Computed values

crystal & symmetry & system & observed & theory & remark & highest zone-center phonon frequency [cm⁻¹] \\
\hline
Sr$_2$NbPbO$_6$ & P4/mmm & - & - & MACE-MPA-0 (machine-learned potential) & without LO-TO splitting & 620 \\
hcp Ru & - & +1.5% biaxial strain parallel to (0001) & - & EAM (force field) & without LO-TO splitting & 339 \\
WS$_2$ & P6$_3$/mmc & +1.2% biaxial strain parallel to (0001) & unstrained WS2 (P63/mmc): highest zone-centre phonon = 438.3 cm⁻¹ (powder, 300 K, infrared reflectance) & r²SCAN+D3(BJ)-ATM & without LO-TO splitting & 436 \\
NiSi2 & Fm-3m & - & - & CHGNet 0.3.0 (machine-learned potential) & without LO-TO splitting & 57 \\
CdBi$_4$Te$_7$ & P-3m1 & - & - & rev-vdW-DF2 & without LO-TO splitting & 139 \\
Sr2ZrSnS6 & P-3m1 & - & - & SevenNet-0 (machine-learned potential) & without LO-TO splitting & 343 \\
GaAl$_2$As$_3$ & P3m1 & - & - & SevenNet-0+D3(BJ) (machine-learned potential) & without LO-TO splitting & 324 \\
inverse perovskite Ti$_3$AlN & - & [110] axis strained by +3%, remaining dimensions unchanged & - & MACE-MPA-0+D3(BJ) (machine-learned potential) & without LO-TO splitting & 512 \\
hcp Ni & P63/mmc & - & - & DFT (PBE) & without LO-TO splitting & 299 \\
TiAlN$_2$ & P-4m2 & - & - & SevenNet-l3i5 (machine-learned potential) & without LO-TO splitting & 619 \\
CrTaO4 & Cmmm & - & - & MACE-MPA-0 (machine-learned potential) & without LO-TO splitting & 793 \\
ordered MgSe$_{0.4}$Te$_{0.6}$ & I-4m2 & - & - & PET-OMAD-S+D3(BJ) (machine-learned potential) & without LO-TO splitting & 304 \\
brookite TiO2 & Pbca & - & TiO2 (rutile, P42/mnm): highest zone-centre phonon = 826 cm⁻¹ (B2g, highest Raman-active mode) & r2SCAN meta-GGA & without LO-TO splitting & 860 \\
CuSbSe$_2$ & R3m & - & CuSbSe2 (Pnma): highest zone-centre phonon = 223.1 cm⁻¹ (film, far-infrared FTIR) & PET-OMat-S (machine-learned potential) & without LO-TO splitting & 189 \\
ordered ZnSe$_{0.5}$Te$_{0.5}$ & P3m1 & - & - & AM05 & without LO-TO splitting & 211 \\
ordered Cd$_{0.5}$Zn$_{0.5}$O & R3m & -1% biaxial strain parallel to (0001) & - & DFT (PBEsol) & without LO-TO splitting & 571 \\
CeP$_{12}$Ru$_4$ & Im$\bar{3}$ & at 2 gigapascals & - & DFT-LDA & without LO-TO splitting & 443 \\
BaFCl & F-43m & under 4 GPa pressure & - & DFT-LDA & without LO-TO splitting & 247 \\
anti-NiAs-type NbN & - & - & - & DFT (PBE) & without LO-TO splitting & 635 \\
InS & - & 2D form, under an in-plane biaxial strain of -0.75% & - & PET-OMat-S (machine-learned potential) & without LO-TO splitting & 279 \\
Al$_2$RuFeO$_6$ & R3 & - & - & PET-OMat-S (machine-learned potential) & without LO-TO splitting & 649 \\
HfTa$_2$N$_3$ & P-3m1 & - & - & MACE-MPA-0 (machine-learned potential) & without LO-TO splitting & 500 \\
BiSbTe$_2$ & P3m1 & under biaxial strain of -3.6% in the (0001) plane, other dimensions fixed & - & MACE-MPA-0+D3(BJ) (machine-learned potential) & without LO-TO splitting & 178 \\
CrB-type HfAl & - & - & - & r2SCAN meta-GGA & without LO-TO splitting & 407 \\